{"formula": "tetragonal NiAgIn₄", "sg": "P4/mmm", "case": "at 6 GPa", "xc": "DFT (LDA)", "calculated VBM–CBM gap [eV]": 0.00}
{"formula": "cubic BaCaGe₂O₆", "sg": "Fm3̄m", "xc": "DFT-PBEsol", "remark": "doubtful: the gap is so narrow that the bands may be crossed or inverted", "calculated VBM–CBM gap [eV]": 0.02}
{"formula": "orthorhombic Hf₄NbMo", "sg": "Cmmm", "xc": "DFT-HSE06", "calculated VBM–CBM gap [eV]": 0.00}
{"formula": "rhombohedral SrTiO₃", "sg": "R3c", "xc": "DFT (LDA)", "calculated VBM–CBM gap [eV]": 2.03, "experiment": "SrTiO3 (cubic perovskite, Pm-3m): band gap 3.2 eV"}
{"formula": "rhombohedral Pd₃InSnBi", "sg": "R3", "case": "on the lattice of Au3InSnBi", "xc": "DFT-HSE06", "calculated VBM–CBM gap [eV]": 0.00}
{"formula": "orthorhombic GaAl₄PAs₄", "sg": "Imm2", "case": "at 3 GPa", "xc": "DFT-HSE06", "calculated VBM–CBM gap [eV]": 2.04}
{"formula": "ScTaO4", "sg": "I-4m2", "case": "-2.25% uniaxial strain along [001]", "xc": "DD-RSH-CAM", "calculated VBM–CBM gap [eV]": 5.06}
{"formula": "SiTe2", "sg": "Ibam", "xc": "DFT (LDA)", "calculated VBM–CBM gap [eV]": 0.00}
{"formula": "rhombohedral AlN", "sg": "R3m", "xc": "DFT-HSE06", "calculated VBM–CBM gap [eV]": 5.13, "experiment": "AlN (2H, P63mc): band gap 6.2 eV (300 K)"}
{"formula": "h-BN", "sg": "P63/mmc", "case": "+3.6% uniaxial strain along [1-100]", "xc": "rev-vdW-DF2", "calculated VBM–CBM gap [eV]": 3.89, "experiment": "unstrained BN (hexagonal, P63/mmc): band gap 5.97 eV (bulk)"}
{"formula": "orthorhombic Sn₂Pb₂CGe₃", "sg": "Pmm2", "xc": "HISS", "calculated VBM–CBM gap [eV]": 0.00}
{"formula": "trigonal In₂Ga₂S₃Se", "sg": "P3m1", "case": "at 3 GPa", "xc": "HSE06+D3(BJ)", "calculated VBM–CBM gap [eV]": 1.67}
{"formula": "tetragonal CuSc₃P₂Te₂", "sg": "P4̄m2", "xc": "MS2", "calculated VBM–CBM gap [eV]": 0.64}
{"formula": "trigonal CrNbWN₃", "sg": "P3m1", "xc": "r²SCAN+rVV10", "remark": "not the ground state; doubtful", "calculated VBM–CBM gap [eV]": 0.00}
{"formula": "triclinic In₅GaAs₃PSb₂", "sg": "P1", "case": "-2.4% biaxial strain in the (010) plane", "xc": "optB86b-vdW", "calculated VBM–CBM gap [eV]": 0.00}
{"formula": "trigonal MgZn₃O₄", "sg": "P3m1", "xc": "LDA+U", "calculated VBM–CBM gap [eV]": 1.97, "experiment": "MgZn3O4 (alloy, P63mc): band gap 3.83 eV (film, optical absorption)"}